C3 Fe17 Gd2 (R-3m) was studied in DFT-r2SCAN, where its volume equals 12.6 Å³ per atom.

Within Meep, on r2SCAN, Ni1 Te2 V1 (Pmna) (gap: HSE06) is found to have a mask's difference in best focus between two pitches of 6.1 nm and a contrast of the mask's dense lines of 97.8 %.

huebnerite manganese tungsten oxide was studied in DFT-r2SCAN, where its bulk modulus equals 139 GPa. When it is measured, the bulk modulus is 131 GPa (single crystal, high-pressure single-crystal diffraction of Macavei and Schulz).

perovskite barium metastannate was studied in DFT-r2SCAN, where its density-of-states mass of the electrons equals 0.20 mₑ, its density-of-states mass of the holes equals 6.43 mₑ, its electrons' least distance to the next band, among the states near their edge equals 3.92 eV, its electron mass in the lightest direction equals 0.20 mₑ, its electron mass in the heaviest direction equals 0.20 mₑ and its distance from the electrons' edge to the other spin's equals 0.00 eV. When BaSnO3 (Pm-3m) is measured, the electron mass is 0.4 m_e (film, 298 K, La-doped, epitaxial on (001) SrTiO3, from thermopower vs carrier density).

Within r2SCAN+DMFT at 600 K with a fixed double counting, paramagnetic, from the conductivity under 0.5 eV, Co4 Nd1 Pr1 (Pmmm) (double counting: fixed, bands: r2scan, kelvin: 600, wavelength: 5000) is found to have a plasma energy of the conductivity under 0.5 eV by DMFT of 3.23 eV.

Within r2SCAN+rVV10, quasi-harmonic to first order, Cd1 P2 Sr2 (Cmc2_1) is found to have a mean linear thermal expansion at 300 K by r2SCAN of 13.3 10⁻⁶/K, a mean linear thermal expansion from 300 to 1000 K by r2SCAN of 13.8 10⁻⁶/K, a mean Grüneisen parameter at 300 K by r2SCAN of 1.31 and a thermal pressure coefficient at 300 K by r2SCAN of 1.91 MPa/K.

3R delafossite YCuO2 was studied in DFT-r2SCAN, where its volume equals 15.3 Å³ per atom.

Within DFT-r2SCAN, Hf1 Li1 N1 O1 (I4_1md) is found to have an electronic permittivity by r2SCAN of 5.34.

Ge1 Mo1 Si1 (P3_212) was studied in DFT-r2SCAN, where its shear modulus equals 140 GPa and its Young's modulus equals 340 GPa.

Within r2SCAN+U, Ca2 F8 U1 (I4/mmm) is found to have a calculated band gap of 1.88 eV.

Within DFT-HSE06, Cs2 Mg3 P4 Sn1 (Cm) (temperature: 300) is found to have a lattice thermal conductivity in its best direction at 300 K by the Boltzmann equation in HSE06 of 3.20 W/(m K), a mean lattice thermal conductivity with one isotope of each element at 300 K by the Boltzmann equation in HSE06 of 2.16 W/(m K), a share of the heat-carrying phonons' scattering that is by four-phonon collisions at 300 K by the Boltzmann equation in HSE06 of 10.5 %, a free path beyond which half of the heat is carried at 300 K by the Boltzmann equation in HSE06 of 28.3 nm, a lattice thermal conductivity along a at 300 K by the Boltzmann equation in HSE06 of 1.36 W/(m K) and a lattice thermal conductivity along b at 300 K by the Boltzmann equation in HSE06 of 3.20 W/(m K).

Within strained cells' stresses (r2SCAN+rVV10), Al4 Ge1 Sb2 Te1 (I-42m) is found to have a longitudinal modulus, as AMSET was given it of 100 GPa.

L12 YPd3 (Pm-3m) was studied in DFT-r2SCAN, where its density equals 9.85 g/cm³, its energy above competing phases equals -109 meV/atom, its cohesive energy equals 4.99 eV/atom and its states at Fermi level equals 0.31 per eV per atom.

K2NaInF6 (Fm-3m) was studied in DFT-r2SCAN, where its net magnetic moment equals 0.00 μB per atom.

Within r2SCAN+rVV10, Li1 N3 Si2 (Cmc2_1) is found to have a volume of 9.6 Å³ per atom.

Within DFT-HSE06, Cu2GaAlO4 (P-3m1) is found to have a calculated least direct gap of 3.90 eV.

SrCaLaBiO6 (P21) was studied in DFT-HSE06, where its calculated least direct gap equals 4.31 eV, its density equals 6.41 g/cm³ and its energy above competing phases equals -23 meV/atom.

Within DFT-HSE06, zincblende magnesium selenide (F-43m) is found to have a net magnetic moment of 0.00 μB per atom.

Within DFT-r2SCAN, P2 S4 Sc5 (C2/m) is found to have a shear modulus of 59 GPa and a Young's modulus of 144 GPa.

Hf1 Rb1 Se2 (P-3m1) was studied in G0W0 from r2SCAN, where its narrowing of the bands at the Fermi level by G0W0 from r2SCAN equals 2 %, its occupied bandwidth by G0W0 from r2SCAN equals 0.82 eV and its quasiparticle weight Z at the Fermi level by G0W0 from r2SCAN equals 0.64.

Al1 P1 Se1 Zn1 (R3m) was studied in DFT-r2SCAN, where its lattice thermal conductivity in its best direction at 300 K by the Boltzmann equation in r2SCAN equals 26.84 W/(m K) and its rise in the lattice thermal conductivity in r2SCAN at 300 K with one isotope of each element equals 5.57 %.

nickel orthotitanate (Fd-3m) was studied in DFT-r2SCAN (remark: the magnetic order is undecided), where its net magnetic moment equals 0.57 μB per atom.

Within DFT-r2SCAN, potassium tetraperoxotantalate(V) (I-42m) is found to have a shear modulus of 19 GPa and a Young's modulus of 48 GPa.

Within DFT-r2SCAN, pyrochlore gadolinium hafnate is found to have a Debye mean of the sound speeds of 3.75 km/s, a highest sound speed in any direction of 6.01 km/s, a lowest sound speed in any direction of 3.34 km/s, an acoustic impedance of a polycrystal of 53.1 MRayl and a least lattice thermal conductivity at 300 K by Cahill's model of 1.08 W/(m K).